DFT results

Zr₂HfGeO₈ (space group Pmm2, #25)
functional: HSE06@PBE
computed smallest direct gap: 2.447 eV

FeHf₃Si₃ (space group Pnma, #62)
functional: GGA-PBE
formation energy: -0.77 eV/atom

CrInMg₄O₇ (space group P6₃/mmc, #194)
functional: PBE+U
largest spin moment on one atom: 3.010 μB

Ti₂NbZrO₈ (space group C222, #21)
functional: GGA-PBEsol
largest spin moment on one atom: 0.121 μB

AlCo₂F₉ (space group C2, #5)
functional: r2SCAN meta-GGA
net magnetic moment: 0.00 μB/atom

Al₁₀CuTa (space group R3̄, #148), ε = +2% along [0001], all other strain components zero
functional: GGA-PBEsol
mean distance to the nearest neighbour: 2.756 Å
shortest distance from Ta to its first shell of neighbours: 2.798 Å
longest distance from Ta to its first shell of neighbours: 2.876 Å

Ga4P2AsSb (space group Amm2)
functional: PET-OMat-S (machine-learned potential)
remark: without LO-TO splitting
highest zone-center phonon frequency: 325 cm-1

Al₁₀CoMo (space group R3̄, #148)
functional: GGA-PBE
volume: 15.1 Å³/atom

PtCuAl3 (space group P3m1), +2% biaxial strain in the (0001) plane
functional: GGA-PBE
remark: without LO-TO splitting
highest zone-center phonon frequency: 364 cm-1

zinc-blende AlP, +2.25% biaxial strain parallel to (001)
functional: GFN1-xTB (tight binding)
lowest optical phonon at the zone centre (negative if imaginary): 353.0 cm⁻¹

FeS (space group P6₃/mmc, #194)
functional: revTPSS
density of states within about 0.2 eV of the Fermi level: 0.884 states/eV per atom
mean Fermi velocity: 2.849 10⁵ m/s

ZrHfO₄ (space group P4̄m2, #115), at 8 gigapascals
functional: revPBE
computed smallest direct gap: 4.446 eV

Zr₄CN₃ (space group Cmmm, #65)
functional: r2SCAN meta-GGA
computed band gap: 0.00 eV

NbRuO₄ (space group Cmmm, #65)
functional: LAK
net magnetic moment: 0.20 μB/atom

Ge3SiO8 (space group P2/m), -1% biaxial strain in the (100) plane
functional: r2SCAN meta-GGA
hole mass (harmonic mean over directions): 1.310 m_e
energy relative to the unstrained cell: 2.873 meV/atom
mean in-plane stress, positive in tension: -4.742 GPa

LiLaNb2O7 (space group I-4m2)
functional: DFT-LDA
remark: doubtful: it includes the strain energy of another functional's geometry
formation energy: -3.20 eV/atom

In₂PSb (space group P3m1, #156), uniaxially strained by +1% along [0001]
functional: DFT-LDA
volume: 29.3 Å³/atom

CsCl-type AlCo, uniaxially strained by +2% along [111]
functional: EAM (force field)
volume: 11.1 Å³/atom

ZrSrO₃ (space group Imma, #74), [010], [001] shear strain component = +3.6%
functional: HSE06@PBE
computed band gap: 5.50 eV

zero-dimensional perovskite PbCs₄Br₆ (space group R3̄c, #167)
functional: GGA-PBE
volume: 45.4 Å³/atom
expt.: volume 42.84 Å³/atom (diffraction)

TaNb₂TiC₄ (space group P2/m, #10)
functional: PET-OMat-S (machine-learned potential)
bulk modulus: 284 GPa

WNb (space group I4₁/amd, #141)
functional: PET-OMat-S (machine-learned potential)
volume: 17.1 Å³/atom

NbBi₂Y₄SbO₁₄ (space group C2/m, #12)
functional: GGA-PBE
lattice constant a: 13.25 Å
lattice constant b: 7.493 Å
lattice constant c: 7.668 Å
density: 6.478 g/cm³
mean distance to the nearest neighbour: 2.124 Å
β of the conventional cell: 125.3 °

TiSiO4 (space group C2)
functional: GGA-PBE
volume: 19.1 Å³/atom

CrWO₆ (space group P2₁/m, #11), under biaxial strain of +3% in the (001) plane, other dimensions fixed
functional: DFT-LDA
mean electron effective mass: 1.47 m_e

NbGa2 (space group P6/mmm)
functional: WC
density of states within about 0.2 eV of the Fermi level: 0.510 states/eV per atom
mean Fermi velocity: 4.533 10⁵ m/s

Hg₅Se₂Te₃ (space group C2, #5)
functional: GGA-PBE
volume: 34.4 Å³/atom

gamma-CuBr (space group F4̄3m, #216), under biaxial strain of +2% in the (111) plane, other dimensions fixed
functional: GGA-PBE
computed smallest direct gap: 0.354 eV
expt.: unstrained CuBr (zinc blende, F-43m): band gap 2.91 eV (300 K)

AlInN₂ (space group P3m1, #156), uniaxially strained by -0.5% along [0001]
functional: GW (G0W0@PBE)
computed smallest direct gap: 1.947 eV
expt.: Al0.5In0.5N (alloy, wurtzite, P63mc): optical gap 2.56 eV (film, sputtered on sapphire, degenerate n-type 10^20-10^21 cm-3, Burstein-Moss shifted)

ZrTiPb₂O₆ (space group P4/mmm, #123)
functional: GGA-PBE
formation energy: -2.34 eV/atom

AlCu3 (space group Pmm2)
functional: WC
density of states within about 0.2 eV of the Fermi level: 0.281 states/eV per atom

chalcopyrite SnCdAs₂ (space group I4̄2d, #122)
functional: GGA-PBEsol
formation energy: -0.09 eV/atom
expt.: formation enthalpy -60.7 kJ/mol, or -0.157 eV/atom